| formula | space group | case | experiment | theory | remark | result |
|---|---|---|---|---|---|---|
| Ba2LaBiO6 | R-3 | - | - | LDA | - | ε∞ (isotropic average) 4.930; orientationally averaged refractive index in the long-wavelength limit 2.220; birefringence Δn (ne − no) -0.041 |
| Al₂GaN₃ | Imm2, No. 44 | - | Al2GaN3 (alloy, P63mc): refractive index 2.174 (film, in the basal plane, prism coupling at 632.8 nm) | r²SCAN+D3(BJ)-ATM | - | ε∞ (isotropic average) 4.593; orientationally averaged refractive index in the long-wavelength limit 2.143 |
| ZrHfPbBaO₆ | Cm, No. 8 | - | - | LDA | - | ε∞ (isotropic average) 5.396; orientationally averaged refractive index in the long-wavelength limit 2.323 |
| HfCdZnO₄ | Amm2, No. 38 | - | - | PBEsol | - | ε∞ (isotropic average) 4.969; orientationally averaged refractive index in the long-wavelength limit 2.229 |
| AuCa₂O₂Br | R3̄m, No. 166 | - | - | r²SCAN+D3(BJ) | - | ε∞ (isotropic average) 4.029; orientationally averaged refractive index in the long-wavelength limit 2.007; birefringence Δn (ne − no) -0.038 |
| Sr₂PAt | R3̄m, No. 166 | - | - | r2SCAN | - | ε∞ (isotropic average) 5.379; orientationally averaged refractive index in the long-wavelength limit 2.319; birefringence Δn (ne − no) -0.045 |
| LaCsTe₂ | R3m, No. 160 | - | - | r²SCAN+D3(BJ)-ATM | - | ε∞ (isotropic average) 5.394; orientationally averaged refractive index in the long-wavelength limit 2.322; birefringence Δn (ne − no) -0.250 |
| Li₄AgNBr₂ | R3̄m, No. 166 | in the NaLi₄NBr₂ lattice | - | PBEsol | doubtful | ε∞ (isotropic average) 5.361; orientationally averaged refractive index in the long-wavelength limit 2.315 |